First-principles data

We ran PBE on LiCuB2C2 in P-3m1, no. 164 and found that its V/N is 7.9 Å³ per atom. We ran PBE on Ti2GaAl in P4/mmm, no. 123 (+2.25% equibiaxial strain in (001)) and found that its cell parameter a is 2.890 angstrom, its lattice parameter c is 7.832 angstrom, its D_calc is 4.886 g/cc, its mean nearest-neighbour (NN) spacing is 2.819 angstrom, its shortest bond length from Ti to its first coordination sphere is 2.808 angstrom and its maximum first-shell bond length around titanium is 2.890 angstrom. We ran MACE-MPA-0 (machine-learned potential) on Hg5S4Te in I-4m2, no. 119 (+1% equibiaxial strain in (100)) and found that its V/N is 29.3 Å³ per atom. We ran MACE-MPA-0 (machine-learned potential) on CuCr4AlTe8 in F-43m, no. 216 and found that its bulk modulus B is 56 GPa. We ran SCAN on AgAlSTe in R3m, no. 160 and found that its average DOS within approximately ±0.2 eV of the Fermi level is 0.196 states/eV per atom and its ⟨vF⟩ is 5.366 10⁵ m/s. We ran HSE06@PBE on lutetium niobate in Cmmm, no. 65 (at p = 1.5 GPa) and found that its calculated Eg (direct) is 4.436 eV. When Ti3C2F in P-4m2, no. 115 (under +2.25% shear between [100] and [001]) is calculated with PBEsol, the mean nearest-neighbour (NN) spacing is 2.149 angstrom, the shortest bond length from C to its first coordination sphere is 2.118 angstrom and the maximum first-shell bond length around carbon is 2.203 angstrom. When B1 zinc oxide is calculated with rigid-ion Morse (force field), the Hill shear modulus is 114.2 GPa, the modulus of elasticity (Hill average) is 285.7 GPa, the Poisson's ratio (Voigt–Reuss–Hill average) is 0.251, the longitudinal sound velocity vl (polycrystalline) is 6.784 km/s, the polycrystalline transverse sound velocity is 3.912 km/s and the Debye temperature from elastic constants is 620.4 K. As measured, ZnO (P63mc) has a shear modulus of 44.2 GPa, a Young's modulus of 120 GPa (303 K), a longitudinal speed of sound of 6340 m/s, or 6.34 km/s and a transverse speed of sound of 2.84 km/s (293 K). As measured, ZnO (wurtzite, P63mc) has a Poisson's ratio of 0.35 (single crystal, average computed from measured stiffnesses) and a Debye temperature of 416 K (extrapolated to 0 K). We ran LAK on Mo2TiNbN4 in Pmmm and found that its average DOS within approximately ±0.2 eV of the Fermi level is 0.553 states/eV per atom. We ran MACE-MPA-0 (machine-learned potential) on TiZr2Ta5Si4 in Cmm2, no. 35 and found that its bulk modulus B is 185 GPa. We ran r2SCAN+rVV10 on Ga2AsSb in R3m (+4.5% uniaxial strain along [0001], other dimensions held) and found that its average DOS within approximately ±0.2 eV of the Fermi level is 0.023 states/eV per atom. When MnZnC2O6 in R-3 is calculated with PBEsol, the V/N is 9.7 Å³ per atom. When rubidium nickel chloride in P6_3/mmc, no. 194 is calculated with PBEsol, the net magnetic moment μ is 0.40 Bohr magnetons per atom. We ran r²SCAN on α-hafnium (at p = 1.5 GPa) and found that its V/N is 22.2 Å³ per atom. Experiment gives Hf (P63/mmc) at ambient pressure a volume of 22.35 Å³/atom (diffraction). We ran LDA on Pb5C4Ge in Imm2, no. 44 and found that its average DOS within approximately ±0.2 eV of the Fermi level is 0.078 states/eV per atom. When ZnGeN2 in R3m (at 5 GPa) is calculated with PBEsol, the lowest zone-center optical phonon frequency (negative if imaginary) is 116.7 cm^-1. When AuSbS2 in R-3m is calculated with MS2 (remark: doubtful: it includes the strain energy of another functional's geometry), the formation energy from the elements is 0.08 eV per atom. When Sc2InN3 in P-3m1, no. 164 is calculated with LDA, the CBM effective mass is 0.53 m₀. We ran PBEsol on Fe2AlO4 spinel in Fd-3m, no. 227 and found that its average DOS within approximately ±0.4 eV of the Fermi level is 0.430 states/eV per atom and its largest on-site spin moment is 3.781 Bohr magnetons. We ran PBEsol on C54 titanium disilicide (+1.2% equibiaxial strain in (001)) and found that its V/N is 14.1 Å³ per atom. Measurements on unstrained TiSi2 (Fddd) find a volume of 14.14 Å³/atom (diffraction). We ran PBE on TaO2H in P4/mmm and found that its D_calc is 6.168 g/cc, its mean nearest-neighbour (NN) spacing is 1.925 angstrom, its cell parameter a is 3.885 angstrom, its lattice parameter c is 3.817 angstrom and its avg. NN distance at the H site (2 neighbors) is 1.908 angstrom. When antifluorite sodium selenide in Fm-3m, no. 225 (-1% strain applied along the [001] axis) is calculated with GW (G₀W₀@PBE), the calculated Eg (direct) is 3.459 eV. We ran BLYP on Tl2VCS in P-6m2, no. 187 and found that its average DOS within approximately ±0.2 eV of the Fermi level is 0.426 states/eV per atom, its spin polarization ratio near the Fermi energy is 78.93 % and its largest on-site spin moment is 1.350 Bohr magnetons. We ran PBE on BaSn3O4 in Cm, no. 8 (same cell size and shape as PbSn3O4) and found that its CBM effective mass is 0.84 m₀. When TiPtNi2Si4 in Pm, no. 6 is calculated with PET-OMat-S (machine-learned potential) (remark: doubtful: it relaxed to a cell whose proportions differ from the given one's by over 8%), the bulk modulus B is 148 GPa. When RuSi2 in Fm-3m is calculated with PET-MAD-S 1.6 (machine-learned potential), the V/N is 14.8 Å³ per atom. When WNbS2Se2 in P3m1, no. 156 is calculated with optB88-vdW, the elastic constant C33 is 56.14 GPa, the elastic constant C44 is 10.30 GPa and the Poisson's ratio (Voigt–Reuss–Hill average) is 0.264. We ran PBEsol on Sc3GaN4 in Cmmm, no. 65 and found that its V/N is 10.8 Å³ per atom. When In2AsSb in P3m1, no. 156 is calculated with MACE-MPA-0 (machine-learned potential), the lowest zone-center optical phonon frequency (negative if imaginary) is 41.01 cm^-1. When a 2D form of Bi2InSbS6 is calculated with PBEsol (remark: doubtful), the valence band maximum below the vacuum level is 6.16 eV. When a sheet of GeSe (+1.6% uniaxial strain in its plane, at right angles to a shortest lattice vector) is calculated with LAK, the strain energy Es is 1.602 meV/atom and the uniaxial stress as force per unit width (positive for tension) is 0.544 N/m. We ran AM05 on AgSn in P-6m2 and found that its calculated bandgap is 0.00 eV.